First-principles data

PET-OMAD-S (machine-learned potential) gives scheelite-type WSrO₄ (at 8 GPa) (remark: without LO-TO splitting) a maximum zone-center phonon frequency (no LO-TO splitting) of 928 cm^-1. When WSrO4 (I41/a) at ambient pressure is measured, the highest zone-centre phonon is 921 cm⁻¹ (room-temperature Raman scattering). DFT-r2SCAN gives Hf₇CN₆ (space group R3̄m) (+2% (0001) biaxial strain) a mean atomic volume of 11.9 Å^3/atom. DFT-PBEsol gives fluorite CdF₂ (space group Fm3̄m) (lattice parameters set to CaF₂ values) a lowest Γ-point phonon frequency excluding acoustic modes (imaginary reported as negative) of 211.7 cm^-1, a direction-averaged optical dielectric constant of 2.872, a long-wavelength index of refraction (isotropic average) of 1.695 and a birefringence Δn (ne − no) of 0.000. Measurements on unstrained CdF2 (Fm-3m) find a refractive index of 1.56 (at 589 nm, 298 K). Measurements on unstrained CdF2 (fluorite, Fm-3m) find an electronic permittivity of 2.4. WC predicts that Ti5MoN6 (space group C2/m) (-1.2% uniaxial strain along [001]) has a mean density of states in a window of roughly ±0.4 eV centred on EF of 0.442 states/eV per atom. DFT-r2SCAN gives ordered Ge₀.₂₅Si₀.₇₅O₂ (space group C2/m) (-1% (010) biaxial strain) an average electron effective mass of 0.48 m_e. optB88-vdW gives Ga₂Se₂Te (space group R3m) (remark: without LO-TO splitting) a maximum zone-center phonon frequency (no LO-TO splitting) of 224 cm^-1. LAK predicts that an atomically thin sheet of GeS has an IP of 4.99 eV. DFT-PBE gives Nb2Co3Ag (space group R-3m) (-0.5% uniaxial strain along [1-100]) a mean strain normal to the load axis of 0.180 %. DFT-r2SCAN predicts that V4MnO10 (space group C2/m) has a maximum spin magnetic moment on a single atom of 4.500 μB. DFT-PBEsol predicts that CrReO6 (space group P4/mmm) (at 10 GPa) has a Fermi-level density of states of 0.283 states/eV per atom. PW91 gives BiCu₄Li₂AsO₈ (space group P4mm) (remark: doubtful) a mean density of states in a window of roughly ±0.4 eV centred on EF of 0.360 states/eV per atom. DFT-PBE predicts that kesterite SnZnCu₂Se₄ (space group I4̄) (-1% (001) biaxial strain) has an energy difference ΔE with respect to the unstrained lattice of 1.026 meV atom⁻¹ and a mean biaxial stress (tension positive) of -0.665 GPa. rev-vdW-DF2 gives ZnSn₇O₈ (space group Cm) a computed band gap Eg of 0.48 eV. DFT-PBEsol predicts that zinc-blende GaN (space group F-43m) has a bulk modulus K of 189 GPa. When GaN (hexagonal, P63mc) is measured, the bulk modulus is 194 GPa (Voigt average of measured single-crystal stiffnesses). DFT (LDA) predicts that BN (space group Fmm2) (+2.4% [100] uniaxial strain, lateral dimensions fixed) has a lowest Γ-point phonon frequency excluding acoustic modes (imaginary reported as negative) of 759.8 cm^-1. DFT-PBEsol predicts that ordered Zr₀.₁₂₅Ti₀.₈₇₅N (space group C2/m) (-0.5% (001) biaxial strain) has a cell length a of 10.38 Å, a lattice parameter b of 5.998 Å, a lattice constant c of 5.216 Å, a density of 5.837 g/cm³, an average distance from each atom to its closest neighbor of 2.087 Å and a shortest bond length from Zr to its first coordination sphere of 2.180 Å. DFT-PBEsol predicts that anatase (TiO₂) (-0.5% (110) biaxial strain) has an energy difference ΔE with respect to the unstrained lattice of 0.445 meV atom⁻¹ and a mean biaxial stress (tension positive) of -1.084 GPa. r2SCAN+D3(BJ) predicts that MgCdTe2 (space group P-4m2) has a formation energy from the elements of -0.78 eV per atom. vdW-DF-cx gives RuHfSr₂O₆ (space group C2/m) a mean density of states in a window of roughly ±0.2 eV centred on EF of 0.287 states/eV per atom, a spin polarization near the Fermi level of -93.91 % and a maximum spin magnetic moment on a single atom of 1.379 μB. DFT-PBE gives Nb₃HfO₈ (space group Cm) a computed band gap Eg of 0.00 eV. DFT-PBEsol gives PtNi₂Cu₅ (space group Pm) (at 6 GPa) a mean density of states in a window of roughly ±0.2 eV centred on EF of 0.667 states/eV per atom. GFN1-xTB (tight binding) predicts that ordered GaP₀.₂As₀.₈ (space group R3m) (+1.5% (0001) biaxial strain) has an energy difference ΔE with respect to the unstrained lattice of 3.885 meV atom⁻¹ and a mean biaxial stress (tension positive) of 1.730 GPa. DFT-PBE gives CdCoO₃ (space group C2/c) a magnetization M of 0.20 μB per atom. DFT-PBEsol predicts that PdSe (space group P6₃/mmc) has a mean density of states in a window of roughly ±0.2 eV centred on EF of 0.462 states/eV per atom, a Fermi velocity averaged over the Fermi surface of 4.915 10⁵ m/s and a relative energy E_rel (reference: P42/m structure) of 24.28 meV atom⁻¹. B3LYP gives Zn2SSe (space group P3m1) a computed direct gap Eg,dir of 3.046 eV. DFT (LDA) gives AlScO₃ (space group C2/m) (-1.5% (001) biaxial strain) an energy difference ΔE with respect to the unstrained lattice of 5.396 meV atom⁻¹ and a mean biaxial stress (tension positive) of -5.545 GPa. r2SCAN+rVV10 gives Mg₃H₄O₅ (space group P3̄m1) (+1% uniaxial strain parallel to [11̄00]) a hole eff. mass (directional harmonic avg.) of 1.378 m_e. HSE06@PBE predicts that InP (-2.25% [110] uniaxial strain, lateral dimensions fixed) has a computed band gap Eg of 1.36 eV. Experiment gives unstrained InP (F-43m) a band gap of 1.35 eV (300 K). r2SCAN+rVV10 gives AlSc₂YN₄ (space group Cm) (-1.5% (100) biaxial strain) an average electron effective mass of 0.29 m_e. DFT-PBE predicts that ZrTi3N4 (space group C2/m) (-0.75% uniaxial strain along [001]) has a mean density of states in a window of roughly ±0.2 eV centred on EF of 0.422 states/eV per atom, an energy difference ΔE with respect to the unstrained lattice of 0.683 meV atom⁻¹ and a uniaxial stress σ (positive in tension) of -2.738 GPa. GW (G0W0@PBE) gives zinc-blende Si₀.₅Ge₀.₅ a computed band gap Eg of 1.05 eV. Experimentally, Si0.5Ge0.5 (alloy, amorphous) has an optical gap of 1.43 eV (film, hydrogenated a-Si,Ge:H, about 50 at.% Ge, magnetron sputtered, Tauc plot). DFT (LDA) predicts that a sheet of FeBr2 has a magnetization M of 1.33 μB per atom.